DFT results

formula & space group & case & method & theoretical minimum direct energy gap [eV] & measured \\
\hline
SrBiS2F & P4/nmm & - & HSE06@PBE & 1.248 & optical gap = 1.07 eV (at an unstated temperature, by optical absorption, on a powder) \\
HfO6Pb2Sn & P4mm, No. 99 & - & HSE03 & 3.714 & - \\
Hf2ZrGeO8 & P2/m & - & HSE06@PBE & 4.413 & - \\
S3Se5Sn4 & Cm, No. 8 & +1% biaxial strain in the (100) plane & HSEsol & 1.227 & - \\
MgS (magnesium sulfide) & P6_3mc, No. 186 & +3% biaxial strain in the (0001) plane & HSE06@PBE & 4.075 & - \\
GaTe (gallium telluride) & - & ultrathin sheet, +0.75% biaxial strain in its plane & PBE & 1.863 & - \\
LaYO3 (lanthanum yttrium oxide) & P3m1, No. 156 & - & HSE06@PBE & 6.314 & - \\
BiInSe2Te & - & sheet & HSE06 & 0.734 & - \\
AlAs3Ga2 & Imm2, No. 44 & +4.5% biaxial strain in the (001) plane, other dimensions held & HSE06@PBE & 0.717 & - \\
3C-SiC & F-43m & +3% biaxial strain in the (111) plane & PBE0@PBE & 6.075 & unstrained SiC (cubic, F-43m): smallest direct gap = 6.0 eV (300 K) \\
AlN (aluminum nitride) & - & +2% biaxial strain in the (0001) plane & r2SCAN & 4.455 & unstrained AlN (hexagonal, P63mc): band gap = 6.28 eV (0 K) \\
LaO6RbSn2 & P4/mmm, No. 123 & +1.5% biaxial strain in the (100) plane & HSE06@PBE & 3.207 & - \\